tetragonal strontium chromium oxide Sr3CrO5 in P4/ncc | r2SCAN+U | D_calc: 4.75 g/cm3 | energy relative to competing phases: 16 meV atom⁻¹
ScGeTe3 in P-31m, neutral Ge vacancy | r2SCAN+rVV10 | change in total supercell magnetisation on introducing a vacancy: 0.00 μ_B
orthorhombic tin oxide SnO2 in Pbcn | r2SCAN+rVV10 | atomic volume: 11.9 Å3/atom [measured: SnO2 (P42/mnm): volume = 11.92 Å³/atom (diffraction)]
MgNb2Ir2Zn3 in I-42d, (114) surface | DFT (r2SCAN) (remark: may be polar) | E_surf: 2.03 J m-2